Computed values

In4Sn3O12 (space group P1) / HSE06 / calculated bandgap: 2.75 eV; vs observed: In4Sn3O12 (alloy, R-3): optical gap = 3.8 eV (film, UV absorption edge)
Cs3EuSb2O6 (space group P-3m1) / HSE06 / calculated bandgap: 2.30 eV
KMnOsO$_{6}$ (space group #149) / HSE06 / calculated bandgap: 1.72 eV
KNpI$_{6}$ (space group #12) / HSE06 / calculated bandgap: 0.38 eV
Y2Zn16Si (space group R3m) / r2SCAN / calculated bandgap: 0.00 eV
YbH2 (space group Pnma) / r2SCAN / calculated bandgap: 0.38 eV
Pb(XeF$_{2}$)$_{3}$(PF$_{6}$)$_{2}$ (space group #12) / HSE06 / calculated bandgap: 4.40 eV
Pd$_{5}$Pb$_{3}$ (space group #15) / r2SCAN / calculated bandgap: 0.00 eV
CaHf(BO$_{3}$)$_{2}$ (space group #148) / HSE06 / calculated bandgap: 6.99 eV
YCr2MoO6 (space group R3) / r2SCAN+U / calculated bandgap: 2.28 eV
NaSiBO4 (space group P63) / HSE06 / calculated bandgap: 7.47 eV
Li2AgTiF8 (space group Cmmm) / r2SCAN / calculated bandgap: 1.27 eV
Rb$_{5}$AgPoO$_{2}$ (space group #123) / HSE06 / calculated bandgap: 2.25 eV
Ba$_{6}$Au$_{3}$P (space group #14) / HSE06 / calculated bandgap: 0.00 eV
Y5BiTe4 (space group I4/mmm) / HSE06 / calculated bandgap: 0.00 eV
CrTa$_{3}$S$_{6}$ (space group #182) / HSE06 / calculated bandgap: 0.00 eV; vs observed: band gap = 0 eV (metallic, no gap)
perovskite lanthanum lutetium oxide / HSE06 / calculated bandgap: 6.36 eV; vs observed: optical gap = 5.6 eV (at an unstated temperature, on a single crystal)
cubic K$_{2}$Mn$_{2}$(SO$_{4}$)$_{3}$ / r2SCAN+U / calculated bandgap: 4.95 eV
RhTiRuSe$_{4}$ (space group #8) / HSE06 / calculated bandgap: 0.00 eV
KNiPaS3 (space group Cmcm) / HSE06 / calculated bandgap: 1.54 eV
NaAgP$_{2}$O$_{6}$ (space group #15) / r2SCAN / calculated bandgap: 3.24 eV
Ca3ZnAl4 (space group Pmmn) / r2SCAN / calculated bandgap: 0.00 eV
Na$_{2}$Li$_{2}$NiF$_{6}$ (space group #162) / HSE06 / calculated bandgap: 6.60 eV
V$_{3}$Se$_{4}$ (space group #12) / HSE06 / calculated bandgap: 0.48 eV